We ran DFT-PBEsol on a (110) thin film of FeMn4Ni4Pt (about 9 Å thick (on the ordered crystal's own axes)) and found that its a-axis length is 2.768 angstrom, its lattice parameter b is 9.378 angstrom, its mean nearest-neighbour (NN) spacing is 2.441 angstrom and its separation of the outermost nuclei along the surface normal is 8.406 angstrom. When the (100) surface of Ti2NiZn5 (space group I4/mmm) (7.7 Å film) is calculated with DFT-HSE06, the electronic density of states near the Fermi level (within about 0.2 eV) is 0.382 states/eV per atom, the near-EF spin polarization is 5.23 % and the max. atomic spin moment ms is 1.406 μB. When monoclinic Ag4GaMg4Zn7 (space group C2/m) (close pair) is calculated with HISS, the electronic density of states near the Fermi level (within about 0.4 eV) is 0.238 states/eV per atom. We ran BLYP on a neutral Sc-on-Sb antisite (ScSb) in tetragonal O4SbSc (space group I41md) (24-atom cell, from the pure elements) (remark: doubtful: it includes the strain energy of another functional's geometry) and found that its formation enthalpy is -2.50 eV. We ran WC on Co4Ga (space group I4/m) and found that its total magnetic moment per atom is 1.02 μB/atom. When the (100) surface of ZrInTe (space group I4/mmm) (4.0 Å film) is calculated with r2SCAN+SOC (remark: doubtful: it includes the strain energy of another functional's geometry), the γ_surf is 0.83 J m-2. When a neutral Pd-on-Ir antisite (PdIr) in orthorhombic Ir2PdY3 (space group Cmmm) (24-atom cell, from the pure elements) is calculated with DFT-PBEsol, the formation enthalpy is -0.30 eV. We ran r2SCAN+SOC on the (110) surface of UAs (space group Pm-3m) (7.3 Å film) and found that its electronic density of states near the Fermi level (within about 0.2 eV) is 0.928 states/eV per atom, its max. atomic spin moment ms is 2.774 μB and its maximum on-site orbital magnetic moment (absolute value) is 1.183 μB. As measured, undoped CdGeLi2S4 (Pmn21) has a band gap of 3.15 eV. When a neutral Li-on-Ge antisite (LiGe) in orthorhombic CdGeLi2S4 (space group Pmn21) (32-atom cell) is calculated with DFT-HSE06, the theoretical widest DOS gap near the Fermi level EF is 1.084 eV, the theoretical energy separation between the highest filled and lowest empty states is 1.084 eV, the total magnetization of the cell is 1 μB and the max. atomic spin moment ms is 0.236 μB. When tetragonal CoFeMnPd (space group P4mm) is calculated with PET-OMat-S (machine-learned potential) (remark: doubtful: it relaxed to a cell whose proportions differ from the given one's by over 8%), the Voigt–Reuss–Hill shear modulus is 51.82 GPa, the Young's modulus E in the Hill approximation is 137.1 GPa, the C11 is 174.8 GPa, the C12 is 87.30 GPa, the C13 is 122.5 GPa and the C33 is 152.5 GPa. When an Y dopant on a Pt site (YPt) in fluorite-type PtSn2 (space group Fm-3m) (1 in 8) is calculated with MACE-MPA-0 (machine-learned potential), the substitutional energy is 1.83 eV. We ran DFT-r2SCAN on the (100) facet of tetragonal C4Ti3W (space group I4/mmm) (6.4 Å film) and found that its mean nearest-neighbour (NN) spacing is 2.104 angstrom, its film thickness measured between the outermost atomic centers is 4.397 angstrom and its minimum interatomic distance is 1.977 angstrom.